Calculated properties

Compound, Symmetry, Case, Method, Remark, Result, lab value
Mn4Ni3Pd, "Im-3m, #229", under 8 GPa, DFT (PBE), -, magnetic moment per atom 0.00 Bohr magnetons per atom, -
orthorhombic palladium monogermanide, -, -, PET-OMat-S (machine-learned potential), -, volume per atom 16.6 Å³/atom, volume = 15.75 Å³/atom (diffraction)
cubic SrTiO3, Pm-3m, "-4.5% uniaxial strain along [111], other dimensions held", DFT (LDA), -, "lowest ω_opt(Γ) (< 0 if imaginary) 105.2 cm⁻¹; relative permittivity ε_r (electronic contribution, averaged over directions) 6.341", "unstrained SrTiO3 (perovskite, Pm-3m): electronic permittivity = 5.2"
ordered Sn0.5Si0.5O2, "I4_1md, #109", -, PBE+D3(BJ), -, electron band mass 0.26 m0, -
CaZn2Ge2, "P4/nmm, #129", -, PET-OMAD-S (machine-learned potential), -, volume per atom 18.7 Å³/atom, CaZn2Ge2 (I4/mmm): volume = 19.23 Å³/atom (diffraction)
Sn3PbSe2Te2, "I4/mmm, #139", -3% (001) biaxial strain, MACE-MPA-0 (machine-learned potential), -, volume per atom 29.4 Å³/atom, -
ordered Si0.5Ge0.5, "Pm, #6", -0.8% uniaxial deformation along [010], DFT (PBE), doubtful: the gap is so narrow that the bands may be inverted, electron band mass 0.40 m0, -
ZnB2I8, "P-3m1, #164", -, PBE+D3(BJ), doubtful, direction-averaged hole mass m_h (harmonic mean) 1.222 m0, -
ScGaAl2N4, P-42m, +1.6% biaxial strain in the (001) plane, GW (G0W0 from PBE), -, calculated minimum direct energy gap 4.466 eV, -
Ag5NiSn2, "Pm, #6", +0.5% (100) biaxial strain, DFT (PBEsol), -, length of lattice vector a 4.956 angstrom; cell length b 4.670 angstrom; lattice parameter c 5.950 angstrom; density 10.07 g/cc; mean nearest-neighbor separation 2.807 angstrom; d_min(Sn–first shell) 2.750 angstrom, -
perovskite cadmium hafnate, -, -, PET-OMat-S (machine-learned potential), -, volume per atom 12.7 Å³/atom, -
AuSn8Sb, C222, +1.5% biaxial strain in the (001) plane, DFT (r2SCAN), -, maximum first-shell bond length around gold 2.962 angstrom; out-of-plane strain ε_⊥ for the (001) orientation -1.524 %, -
BT2, "C2, #5", -3.6% (100) biaxial strain, DFT (r2SCAN), -, electron band mass 0.99 m0, -
GaAl2BN4, "Cm, #8", -, DFT (PBE), -, electron band mass 0.35 m0, -
Cu2Al3, "P-3m1, #164", +1.6% biaxial (0001) strain at constant perpendicular cell length, DFT (PBE), -, mean nearest-neighbor separation 2.489 angstrom; d_min(Cu–first shell) 2.472 angstrom; maximum first-shell bond length around copper 2.909 angstrom, -
bismuth cobaltate, "R3c, #161", -2% (0001) biaxial strain, DFT (PBEsol), -, volume per atom 10.7 Å³/atom, -
Be2Zn3S4Se, "R3m, #160", +2.4% uniaxial deformation along [11-20], DFT (r2SCAN), -, direction-averaged hole mass m_h (harmonic mean) 0.529 m0, -
MgCdTe2, R3m, -, DFT (PBEsol), without LO-TO splitting, highest phonon wavenumber at q = 0 (without LO–TO splitting) 249 cm⁻¹, -
Ti2AlN, "P6_3/mmc, #194", -, DFT (PBE), -, density of electronic states g(E) within roughly 0.2 eV on either side of the Fermi level 0.468 states/eV per atom, -
BeS2, "Cccm, #66", +1.5% (001) biaxial strain, SCAN, -, direction-averaged hole mass m_h (harmonic mean) 0.301 m0; elastic strain energy 3.411 meV per atom; mean in-plane normal stress in the tension-positive convention 1.742 GPa, -
tetragonal lead titanium oxide, "P4mm, #99", -2% (110) biaxial strain, DFT (PBEsol), -, direction-averaged hole mass m_h (harmonic mean) 0.451 m0; elastic strain energy 6.494 meV per atom; mean in-plane normal stress in the tension-positive convention -4.134 GPa, -
ordered Sn0.125Ge0.875, "P-43m, #215", -, DFT (PBE), -, formation energy per atom 0.03 eV atom⁻¹, -
PtNi3GeSi3, Pm, -, PET-OMat-S (machine-learned potential), -, incompressibility 157 GPa, -
Zr6Au2Cu, C2/m, -, SevenNet-0 (machine-learned potential), -, lowest ω_opt(Γ) (< 0 if imaginary) 55.15 cm⁻¹, -